half-Heusler TiPtSn | r²SCAN0 | cell parameter a 6.145 angstrom [lab value: a = 6.16 Å (diffraction)]
ErVO4 (I4_1/amd, No. 141) | LAK | cell parameter a 7.094 angstrom | c 6.295 angstrom [lab value: a = 7.096, c = 6.273 Å (powder)]
alpha-MnMoO4 (C2/m, No. 12) | MS2 | cell parameter a 10.463 angstrom | lattice parameter b 9.470 angstrom | c 7.133 angstrom | lattice angle β 106.72 ° [lab value: a = 10.469, b = 9.516, c = 7.143 Å (single crystal, single-crystal X-ray diffraction, on the paper's own axes)]
YAG (Y3Al5O12) (Ia-3d) | vdW-DF3-opt2 | cell parameter a 12.036 angstrom [lab value: a = 12 Å (cubic)]
Pd2In3 (P-3m1, No. 164) | r²SCANh | cell parameter a 4.554 angstrom | c 5.527 angstrom [lab value: a = 4.52, c = 5.49 Å (D5_13)]
KBiSe2 (R-3m) | rev-vdW-DF2 | cell parameter a 4.275 angstrom | c 22.931 angstrom [lab value: a = 4.264, c = 23.029 Å (298 K, synchrotron powder diffraction)]
Tl2Hg3Te4 (C2/c, No. 15) | vdW-DF2 | cell parameter a 13.839 angstrom | lattice parameter b 7.693 angstrom | c 15.277 angstrom | lattice angle β 117.98 °
BiCuOSe (P4/nmm, No. 129) | LDA | cell parameter a 3.858 angstrom | c 8.816 angstrom [lab value: a = 3.927, c = 8.929 Å (ZrCuSiAs type)]
monazite-type EuPO4 | PBE | cell parameter a 6.436 angstrom | lattice parameter b 7.008 angstrom | c 8.145 angstrom | lattice angle β 125.87 ° [lab value: b = 6.864 Å (powder X-ray diffraction, on the paper's own axes)]
Rb2Zn3(SeO3)4 (P2_1/c, No. 14) | r²SCAN+rVV10 | cell parameter a 14.052 angstrom | lattice parameter b 6.951 angstrom | c 14.551 angstrom | lattice angle β 94.16 °
MnV2O4 (Fd-3m, No. 227) | AM05 | cell parameter a 8.355 angstrom [lab value: a = 8.52 Å (cubic spinel, 298 K)]
H-phase Ti2CS | B3LYP | cell parameter a 3.222 angstrom | c 11.284 angstrom [lab value: a = 3.21, c = 11.2 Å (hexagonal)]
K4Si23 (Pm-3n, No. 223) | optB86b-vdW | cell parameter a 10.303 angstrom [lab value: a = 10.275 Å (clathrate I)]
Pd2TiIn (Fm-3m, No. 225) | r2SCAN | cell parameter a 6.404 angstrom [lab value: a = 6.365 Å]
LiMgPO4 (Pnma) | revPBE+D3 | cell parameter a 10.100 angstrom | lattice parameter b 5.885 angstrom | c 4.681 angstrom [lab value: a = 10.147, b = 5.909, c = 4.692 Å (diffraction, on the paper's own axes)]
MgNi3C (Pm-3m) | r2SCAN | cell parameter a 3.782 angstrom [lab value: a = 3.806 Å (cubic antiperovskite, powder)]
orthorhombic LaFeO3 | B3LYP | cell parameter a 5.662 angstrom | lattice parameter b 7.922 angstrom | c 5.583 angstrom [lab value: a = 3.92 Å (perovskite, on the paper's own axes)]
delafossite CuInO2 | PBEsol | cell parameter a 3.308 angstrom | c 17.260 angstrom [lab value: a = 3.292, c = 17.388 Å (delafossite)]
LiYbW2O8 (P2/c, No. 13) | RPBE | cell parameter a 5.049 angstrom | lattice parameter b 6.135 angstrom | c 11.086 angstrom | lattice angle β 114.75 °
corundum-type Mg4Ta2O9 (P-3c1) | MS2 | cell parameter a 5.148 angstrom | c 13.988 angstrom [lab value: a = 5.165, c = 14.046 Å (diffraction)]
Pd2Al (Pnma, No. 62) | HSEsol | cell parameter a 5.387 angstrom | lattice parameter b 4.022 angstrom | c 7.739 angstrom
cubic Laves phase HoIr2 | PBE0 | cell parameter a 7.492 angstrom [lab value: a = 7.503 Å (diffraction)]
BaHgSe2 (Pmc21) | r2SCAN | cell parameter a 4.407 angstrom | lattice parameter b 15.035 angstrom | c 7.679 angstrom [lab value: a = 4.358, b = 14.881, c = 7.59 Å (153 K, diffraction, on the paper's own axes)]
D88 Ti5Si3 | HSEsol | cell parameter a 7.366 angstrom | c 5.053 angstrom [lab value: a = 7.465, c = 5.162 Å (Mn5Si3 type)]
Sc2Al (P6_3/mmc, No. 194) | AM05 | cell parameter a 4.857 angstrom | c 6.090 angstrom [lab value: a = 4.888, c = 6.166 Å (Ni2In type, powder, X-ray diffraction)]
vacancy-ordered double perovskite Cs2TeBr6 (Fm-3m, No. 225) | optB86b-vdW | cell parameter a 10.882 angstrom [lab value: a = 10.869 Å (powder, synchrotron X-ray diffraction)]
Ni2NbAl (Fm-3m) | BLYP | cell parameter a 6.066 angstrom [lab value: a = 5.974 Å (Cu2MnAl type)]
InF3 (R-3c, No. 167) | SCAN | cell parameter a 5.242 angstrom | c 14.606 angstrom [lab value: a = 5.41, c = 14.377 Å (diffraction)]
RbTi2(PO4)3 (R-3c, No. 167) | HSEsol | cell parameter a 8.289 angstrom | c 23.397 angstrom [lab value: a = 8.29, c = 23.53 Å (295 K, diffraction)]
Ni2MnGa (Fm-3m, No. 225) | rVV10 | cell parameter a 5.825 angstrom [lab value: a = 5.827 Å (L21, 293 K, X-ray diffraction)]
beta-NbPt3 | RPBE | cell parameter a 4.954 angstrom | lattice parameter b 5.633 angstrom | c 9.444 angstrom | lattice angle β 100.67 ° [lab value: b = 5.537 Å (on the paper's own axes)]
La3Se4 (I-43d) | AM05 | cell parameter a 8.962 angstrom [lab value: a = 9.048 Å (diffraction)]